Computed values

Within PET-OMat-S+D3(BJ) (machine-learned potential), CH4N2Se (Pnma) is found to have a cell volume per atom of 11.4 Å3/atom.
CdMg3Te4 (Pmm2) was studied in MACE-MPA-0 (machine-learned potential), where its cell volume per atom equals 35.0 Å3/atom.
CdLu6SiZn4 (Cmmm) was studied in PET-MAD-S 1.6 (machine-learned potential), where its cell volume per atom equals 21.2 Å3/atom.
N2Sc4Te3 (Pnma) (uniaxial strain ∥ [100]: +1.5%) was studied in HSE, where its cell volume per atom equals 22.7 Å3/atom.
Within MACE-MPA-0 (machine-learned potential), Nb5Si3 (pentaniobium trisilicide) (I4/mcm) ((110)-plane biaxial strain: -1.2%) is found to have a cell volume per atom of 15.9 Å3/atom. Measurements on unstrained Nb5Si3 (I4/mcm) find a volume of 15.91 Å³/atom (diffraction).
Within MS-B86bl, Al2B2Nb3W (P3m1) is found to have a cell volume per atom of 14.8 Å3/atom.
C4H4N2O3 (P-1) was studied in r2SCAN+D4, where its cell volume per atom equals 8.8 Å3/atom. Experimentally, it has a volume of 9.08 Å³/atom (150 K, diffraction).
Al4CoCuTi2 (R-3m) ((11-20)-plane biaxial strain: -1%) was studied in GGA-PBEsol, where its cell volume per atom equals 13.8 Å3/atom.
C7HfNb3Ta3 (R3m) was studied in GGA-PBEsol, where its cell volume per atom equals 11.1 Å3/atom.
Within r²SCAN, HfIrMnRh (P-42m) is found to have a cell volume per atom of 15.7 Å3/atom.
La4NiPt3Sn2 (Cm) was studied in GGA-PBEsol, where its cell volume per atom equals 23.8 Å3/atom.
Al5As3P2 (I-4m2) was studied in GFN1-xTB (tight binding), where its cell volume per atom equals 21.5 Å3/atom.